{"compound": "Ca8CuN2", "space_group": "C2/m", "method": "r²SCAN", "volume [Å³/atom]": 28.1}
{"compound": "Ca₂ScTaO₆", "space_group": "P2₁/m", "method": "r²SCAN", "volume [Å³/atom]": 12.2}
{"compound": "ThSc₂", "space_group": "R3̄m", "method": "r²SCAN", "volume [Å³/atom]": 27.1}
{"compound": "Na4PtIn3O8", "space_group": "C2/m", "method": "r²SCAN", "volume [Å³/atom]": 12.3}
{"compound": "Sc6CO2N3", "space_group": "C2/m", "method": "r²SCAN", "volume [Å³/atom]": 11.4}
{"compound": "Fr₂NaAlF₆", "space_group": "R3̄m", "method": "r²SCAN", "volume [Å³/atom]": 17.1}
{"compound": "Ti₂PtAl₃", "space_group": "Cmmm", "method": "r²SCAN", "volume [Å³/atom]": 15.4}
{"compound": "BiAuCl₆", "space_group": "P1̄", "experiment": "volume 27.10 Å³/atom (diffraction)", "method": "r2SCAN+rVV10", "volume [Å³/atom]": 26.4}
{"compound": "Zr₆MoAg", "space_group": "I4/mmm", "method": "r²SCAN", "volume [Å³/atom]": 21.2}
{"compound": "Rb₂MnU₂S₆", "space_group": "C2/m", "method": "r2SCAN+rVV10", "volume [Å³/atom]": 28.4}
{"compound": "Mg₄Pt₇Ge₆", "space_group": "Im3̄m", "method": "r²SCAN", "volume [Å³/atom]": 16.3}
{"compound": "SrLaO₂At", "space_group": "P2₁/m", "method": "r2SCAN+rVV10", "volume [Å³/atom]": 26.4}
{"compound": "Sr₃In₂Al", "space_group": "Pnma", "method": "r²SCAN", "volume [Å³/atom]": 35.6}
{"compound": "Sr₃Rh₄Si₄", "space_group": "Immm", "method": "r²SCAN", "volume [Å³/atom]": 19.9}
{"compound": "Ag₂AuIrCl₈", "space_group": "P1̄", "method": "r2SCAN+rVV10", "volume [Å³/atom]": 22.5}
{"compound": "Bi₄V₂O₁₁", "space_group": "P1", "method": "r²SCAN", "volume [Å³/atom]": 17.6}
{"compound": "Th₄Ge₃N₂", "space_group": "C2/m", "method": "r²SCAN", "volume [Å³/atom]": 24.1}
{"compound": "PdHBr₄", "space_group": "C2/c", "method": "r2SCAN+rVV10", "volume [Å³/atom]": 27.8}
{"compound": "Na₄PbCl₆", "space_group": "Cmcm", "method": "r²SCAN", "volume [Å³/atom]": 23.7}
{"compound": "Mo₆FeNi₃N₂", "space_group": "P2₁", "method": "r²SCAN", "volume [Å³/atom]": 12.2}
{"compound": "ZnC₄N₂H₄I₂", "space_group": "P2₁/m", "experiment": "volume 16.81 Å³/atom (170 K, diffraction)", "method": "r2SCAN+rVV10", "volume [Å³/atom]": 16.4}
{"compound": "Rb3HfS3", "space_group": "C2/m", "method": "r2SCAN+rVV10", "volume [Å³/atom]": 32.8}
{"compound": "ScPdAu₆", "space_group": "C2/m", "method": "r²SCAN", "volume [Å³/atom]": 17.4}
{"compound": "AgCu₂GeF₈", "space_group": "P1̄", "method": "r2SCAN+U", "volume [Å³/atom]": 13.1}